SevenNet-l3i5+D3(BJ) (machine-learned potential) predicts that ordered In0.5Al1.5O3 [R3] has an elastic constant C44 of 101.3 GPa, a Poisson's ratio (Hill) of 0.275, a speed of sound (longitudinal, polycrystalline) of 8.388 km s⁻¹, an aggregate shear-wave velocity VS of 4.676 km s⁻¹ and a ΘD (elastic) of 730.6 K.
PBEsol predicts that RuCoNiAl6 [P-3m1] has a D(E) averaged from about 0.4 eV below to about 0.4 eV above EF of 0.512 states/eV per atom.
PBE+D3(BJ) gives 2H-WSe2 ((0001) in-plane biaxial strain of +3%, no out-of-plane cell relaxation) (remark: without LO-TO splitting) a highest-frequency Γ mode without LO–TO splitting of 296 cm^-1. When unstrained WSe2 (P63/mmc) is measured, the highest zone-centre phonon is 310 cm⁻¹ (resonant Raman scattering).
PET-OMat-S (machine-learned potential) gives InGaZnO4 [R3m] (-1.2% biaxial strain in the (0001) plane) an average volume per atom of 12.0 Å3/atom.
r²SCAN gives Al6 As5 P1 [P3m1] an electron effective mass of 0.32 m_e.
GFN1-xTB (tight binding) gives Pb6SeTe5 [C2/m] (-1.2% biaxial strain in the (100) plane) an energy relative to the unstrained structure of 1.969 meV atom⁻¹ and an avg. in-plane stress (+ = tension) of -0.889 GPa.
PBEsol gives As2 Au1 In3 Se2 [P-4m2] (remark: without LO-TO splitting) a highest-frequency Γ mode without LO–TO splitting of 216 cm^-1.
r²SCAN predicts that 10H-ZnS [P63mc] (-0.8% biaxial strain in the (0001) plane) has an out-of-plane strain ε⊥ for the (0001) orientation of 0.505 %.